Calculated properties

According to B3LYP, AlAsPSc (space group Pmn21, #31) (on the lattice of InAlPAs) has a calculated minimum vertical band gap of 2.927 eV.
According to rVV10, B2NAs (space group P-4m2) (-1.5% uniaxial strain along [001], other dimensions held) (remark: doubtful: the gap is so narrow that the bands may be crossed or inverted) has a calculated minimum vertical band gap of 0.081 eV.
At the SCAN level, Pb2TiSnO6 (space group P4mm) shows a calculated minimum vertical band gap of 2.453 eV.
At the PBE0@PBE level, Al3AsP2 (space group P3m1, #156) shows a calculated minimum vertical band gap of 3.836 eV.
At the r2SCAN+rVV10 level, GeN4Si2 (space group Pm, #6) (-3.6% biaxial strain in the (100) plane, other dimensions held) shows a calculated minimum vertical band gap of 4.886 eV.
At the HSE06@PBE level, Ta2O5 (space group I4/mmm) (at 2.5 GPa) shows a calculated minimum vertical band gap of 3.503 eV. Experimentally, Ta2O5 (Amm2) at ambient pressure has a band gap of 4.0 eV (powder, diffuse reflectance).
According to HSE06@PBE, ordered Mg0.5Zn0.5S0.5Se0.25Te0.25 (space group P1, #1) has a calculated minimum vertical band gap of 2.257 eV.
According to HSE06@PBE, B3GaN2P2 (space group Pmm2, #25) has a calculated minimum vertical band gap of 1.226 eV.
According to WC, CuAu-ordered Ga0.5Al0.5N has a calculated minimum vertical band gap of 2.674 eV.
At the DFT-LDA level, ordered In1.5Al0.5O3 (space group R3, #146) (+1% biaxial strain in the (10-10) plane) shows a calculated minimum vertical band gap of 1.928 eV.
At the r2SCANh level, titania-II (space group Pbcn, #60) shows a calculated minimum vertical band gap of 3.945 eV. When TiO2 (anatase, I41/amd) is measured, the smallest direct gap is 3.98 eV (experiment quoted from earlier work).
At the PBE+D3(BJ) level, ordered Hf0.75Zr0.25Se2 (space group P2/m, #10) (+1.5% biaxial strain in the (100) plane) shows a calculated minimum vertical band gap of 0.394 eV.
At the DFT-LDA level, Ga2InN6Sc3 (space group P3m1, #156) (-2.4% biaxial strain in the (0001) plane) shows a calculated minimum vertical band gap of 1.271 eV.
At the GW (G0W0@PBE) level, zincblende zinc(II) selenide (space group F-43m, #216) (-3% biaxial strain in the (001) plane) shows a calculated minimum vertical band gap of 2.399 eV. Measurements on unstrained ZnSe (cubic, F-43m) find a band gap of 2.8 eV.
According to TASK, wurtzite silicon carbide (+2% biaxial strain in the (0001) plane) has a calculated minimum vertical band gap of 4.762 eV. Experiment gives unstrained SiC (3C, F-43m) a smallest direct gap of 6.0 eV (298 K).
According to LDA (VWN), a sheet of Sb2Se2Te has a calculated minimum vertical band gap of 0.964 eV.
According to HSE06@PBE, natrite (soda ash) (+2.4% biaxial strain in the (100) plane) has a calculated minimum vertical band gap of 5.559 eV.
At the vdW-DF-C09 level, WMo3S8 (space group Pmm2) (-1% biaxial strain in the (010) plane) shows a calculated minimum vertical band gap of 1.487 eV.
According to HSE06 hybrid DFT, PbSnSe2 (space group R-3m) has a calculated minimum vertical band gap of 0.353 eV.
According to DFT (PBEsol), a sheet of Bi2InSbTe6 (+2% biaxial strain in its plane) has a calculated minimum vertical band gap of 0.867 eV.
At the HSE06 hybrid DFT level, ScGe2SbSe5 (space group P3m1) shows a calculated minimum vertical band gap of 0.984 eV.
At the DFT (PBEsol) level, SrTiO3 (STO) (space group P4/mbm, #127) (+1.6% biaxial strain in the (110) plane, other dimensions held) shows a calculated minimum vertical band gap of 1.818 eV. Experimentally, unstrained SrTiO3 (Pm-3m) has a smallest direct gap of 3.85 eV (spectroscopic ellipsometry at room temperature).
At the TPSS level, Pb2SSe (space group P4/mmm) (+3% uniaxial strain along [001]) shows a calculated minimum vertical band gap of 0.358 eV. Experimentally, unstrained PbS0.5Se0.5 (alloy, Fm-3m) has a band gap of 0.33 eV (300 K).
At the PBE0@PBE level, GaIn2P3 (space group Imm2, #44) (+4.5% shear strain between [010] and [001]) shows a calculated minimum vertical band gap of 2.100 eV.